intermetallic MgZnCu (space group Imma), uniaxial strain ∥ [100]: +1.2% by PBE+D3(BJ) -> density of states within about 0.2 eV of the Fermi level 0.233 states/eV per atom, uniaxial stress, positive in tension 1.971 GPa
HfMoN₂ (hafnium molybdenum nitride) (space group P6̄m2) by WC -> density of states within about 0.2 eV of the Fermi level 0.631 states/eV per atom, mean Fermi velocity 2.843 10⁵ m/s
rock-salt HoSb by DFT-PBEsol -> density of states within about 0.2 eV of the Fermi level 8.834 states/eV per atom, mean Fermi velocity 0.321 10⁵ m/s, spin polarisation near the Fermi level -96.51 %, largest spin moment on one atom 3.607 μB [measured: ordered moment = 9.3 μB (powder, for Ho, neutron diffraction)]
WRuN (tungsten ruthenium nitride) (space group P4/nmm) by DFT-PBEsol -> density of states within about 0.2 eV of the Fermi level 0.690 states/eV per atom
intermetallic RhCu₂Al₆ (space group C2/m), under 10 GPa by DFT-PBEsol (remark: doubtful) -> density of states within about 0.2 eV of the Fermi level 0.277 states/eV per atom
intermetallic LiRhPtBi (space group F4̄3m) by DFT-PBE (remark: doubtful: the average over energy may be far from the value at the Fermi level itself, and can even change the other way) -> density of states within about 0.2 eV of the Fermi level 0.903 states/eV per atom
HfNb3C2N2 (space group P-6m2), on the lattice of TiNb3C2N2 by DFT (LDA) -> density of states within about 0.2 eV of the Fermi level 0.334 states/eV per atom
TaNbC (tantalum niobium carbide) (space group P3m1) by DFT (LDA) -> density of states within about 0.2 eV of the Fermi level 0.324 states/eV per atom, mean Fermi velocity 3.375 10⁵ m/s
Sc₄Te₂Se (space group R3̄m), under biaxial strain of -3% in the (0001) plane, other dimensions fixed by DFT-PBEsol -> density of states within about 0.2 eV of the Fermi level 0.923 states/eV per atom, energy relative to the unstrained cell 20.54 meV/atom, mean in-plane stress, positive in tension -4.949 GPa
RuPt2Ni (space group P4/mmm), -3.6% uniaxial strain along [110], other dimensions held by DFT-PBEsol -> density of states within about 0.2 eV of the Fermi level 1.435 states/eV per atom, energy relative to the unstrained cell 33.63 meV/atom, uniaxial stress, positive in tension -23.15 GPa
A15 Ta3Au (space group Pm-3n) by DFT (LDA) -> density of states within about 0.2 eV of the Fermi level 1.492 states/eV per atom
WC-type NbN (space group P6̄m2), +2% strain along [0001], no Poisson relaxation by DFT-PBEsol -> density of states within about 0.2 eV of the Fermi level 0.106 states/eV per atom, energy relative to the unstrained cell 9.830 meV/atom, uniaxial stress, positive in tension 15.29 GPa
Cd₂SeTe (space group R3̄m) by revPBE+D3(BJ) -> density of states within about 0.2 eV of the Fermi level 0.296 states/eV per atom, mean Fermi velocity 4.574 10⁵ m/s
intermetallic TiTaMo₂ (space group Fm3̄m) by DFT-PBE -> density of states within about 0.2 eV of the Fermi level 1.218 states/eV per atom, mean Fermi velocity 4.855 10⁵ m/s, shear modulus (Hill average) 45.23 GPa, Young's modulus (Hill average) 126.2 GPa, elastic constant C11 283.4 GPa, elastic constant C12 157.6 GPa
Zr₂VN (zirconium vanadium nitride) (space group P6₃/mmc) by DFT-PBE -> density of states within about 0.2 eV of the Fermi level 0.970 states/eV per atom, spin polarisation near the Fermi level 28.49 %, largest spin moment on one atom 1.179 μB
PtNiGeSi (space group Pmn21), -1.6% uniaxial strain along [001] by DFT-PBEsol -> density of states within about 0.2 eV of the Fermi level 0.261 states/eV per atom, energy relative to the unstrained cell 1.888 meV/atom, uniaxial stress, positive in tension -2.543 GPa
VSe₂ (vanadium selenide) (space group R3m) by DFT (LDA) -> density of states within about 0.2 eV of the Fermi level 0.940 states/eV per atom, mean Fermi velocity 2.058 10⁵ m/s, spin polarisation near the Fermi level -11.48 %, largest spin moment on one atom 0.304 μB
NbNi3 (space group Pmmn), +2.4% biaxial strain in the (010) plane, other dimensions held by DFT-PBEsol -> density of states within about 0.2 eV of the Fermi level 0.672 states/eV per atom, energy relative to the unstrained cell 20.64 meV/atom, mean in-plane stress, positive in tension 11.69 GPa
L12 PdAu3 (space group Pm-3m), -3% uniaxial strain along [001] by WC (remark: doubtful) -> density of states within about 0.2 eV of the Fermi level 0.320 states/eV per atom
intermetallic IrAg (space group P6̄m2), same cell size and shape as CoAg by DFT-PBEsol -> density of states within about 0.2 eV of the Fermi level 1.211 states/eV per atom, mean Fermi velocity 3.180 10⁵ m/s
Ti₃SeS₂ (space group P6̄m2), uniaxial strain ∥ [0001]: -0.5% by DFT-PBE (remark: doubtful) -> density of states within about 0.2 eV of the Fermi level 0.229 states/eV per atom
PdNiIn2Sn4 (space group P-3m1) by DFT-PBEsol -> density of states within about 0.2 eV of the Fermi level 0.416 states/eV per atom
GeSi₂C₂Sn (space group Imm2), under 6 GPa by DFT-PBEsol -> density of states within about 0.2 eV of the Fermi level 0.233 states/eV per atom
Al₃P₂As (space group P3̄m1), under biaxial strain of +3% in the (0001) plane, other dimensions fixed by DFT (LDA) -> density of states within about 0.2 eV of the Fermi level 0.364 states/eV per atom
LiBe₂SnGe (lithium beryllium tin germanide) (space group P4/nmm), same cell size and shape as LiBe₂PbGe by DFT-PBE (remark: doubtful) -> density of states within about 0.2 eV of the Fermi level 0.173 states/eV per atom
intermetallic NiWMo₂ (space group Cmm2), +1.6% strain along [100], no Poisson relaxation by DFT-PBEsol -> density of states within about 0.2 eV of the Fermi level 0.801 states/eV per atom, mean Fermi velocity 4.536 10⁵ m/s, energy relative to the unstrained cell 3.956 meV/atom, uniaxial stress, positive in tension 5.875 GPa
intermetallic Mo₃Pd (space group Pm3̄m), same cell size and shape as Mo₃Ni by SCAN -> density of states within about 0.2 eV of the Fermi level 0.697 states/eV per atom
ZrRu2Nb2N5 (space group Imm2), at 10 GPa by DFT-PBE -> density of states within about 0.2 eV of the Fermi level 0.488 states/eV per atom
intermetallic MgPd₃ (space group Cmmm), uniaxial strain ∥ [001]: -3.6% by vdW-DF-C09 (remark: doubtful: the average over energy may be far from the value at the Fermi level itself, and can even change the other way) -> density of states within about 0.2 eV of the Fermi level 0.715 states/eV per atom, mean Fermi velocity 4.098 10⁵ m/s
TiMoSi₄ (titanium molybdenum silicide) (space group F222), uniaxial strain ∥ [001]: +3% by DFT-PBE -> density of states within about 0.2 eV of the Fermi level 0.377 states/eV per atom, energy relative to the unstrained cell 11.18 meV/atom, uniaxial stress, positive in tension 8.297 GPa
SiSn (space group P63/mmc) by DFT-PBEsol -> density of states within about 0.2 eV of the Fermi level 0.547 states/eV per atom, mean Fermi velocity 9.823 10⁵ m/s
intermetallic Pt₃Zn (space group Pm3̄m), same cell size and shape as Pt₃Sn by DFT (LDA) -> density of states within about 0.2 eV of the Fermi level 0.970 states/eV per atom, mean Fermi velocity 4.049 10⁵ m/s